Calculated properties

crystal & symmetry & system & method & remark & maximum zone-center phonon frequency (no LO-TO splitting) [cm^-1] & observed \\
\hline
Ag3Pd & Pm-3m, cubic & on the lattice of Ag3Cu & EAM (force field) & without LO-TO splitting & 194 & - \\
3C-silicon carbide & - & - & DFT-r2SCAN & without LO-TO splitting & 798 & highest zone-centre phonon 797.5 cm⁻¹ (3C (zinc blende), 292 K, FTIR reflectance) \\
orthorhombic tridymite (silica) & C222_1, orthorhombic & +0.5% biaxial strain in the (001) plane & DFT-r2SCAN & without LO-TO splitting & 1259 & unstrained SiO2 (rutile (stishovite), P42/mnm): highest zone-centre phonon 967 cm⁻¹ (Raman scattering) \\
NaBaLaBr6 & P3 & - & DFT-HSE06 & without LO-TO splitting & 140 & - \\
γ-silicon nitride & - & +0.8% uniaxial strain along [001] & DFT-PBEsol & without LO-TO splitting & 950 & unstrained Si3N4 (P63/m): highest zone-centre phonon 1047 cm⁻¹ (Raman) \\
Hg3Zn5S7Se & P3m1, trigonal & - & DFT-PBEsol & without LO-TO splitting & 333 & - \\
K2NaLiZn2S4 & C222 & - & PET-OMAD-S (machine-learned potential) & without LO-TO splitting & 444 & - \\
InCuSn & F-43m, cubic & - & DFT-HSE06 & without LO-TO splitting & 142 & - \\
MgLaPd2Si & I-4m2, tetragonal & - & DFT-HSE06 & without LO-TO splitting & 300 & - \\
Zn3GeN & Pm-3m, cubic & - & PET-MAD-S 1.6 (machine-learned potential) & without LO-TO splitting & 420 & - \\
In5PBi2Sb2 & C2/m & - & DFT-PBEsol & without LO-TO splitting & 216 & - \\
SrLiBi & P-6m2, hexagonal & - & DFT-r2SCAN & without LO-TO splitting & 362 & - \\
CsRbCaBrI3 & Imm2, orthorhombic & - & DFT-r2SCAN & without LO-TO splitting & 214 & - \\
LiNbO2 & P63/mmc & - & DFT-PBEsol & without LO-TO splitting & 704 & - \\
Mg2WPt3 & P4/mmm, tetragonal & - & DFT-PBEsol & without LO-TO splitting & 302 & - \\
HfIn2 & P4/mmm, tetragonal & - & DFT-HSE06 & without LO-TO splitting & 154 & - \\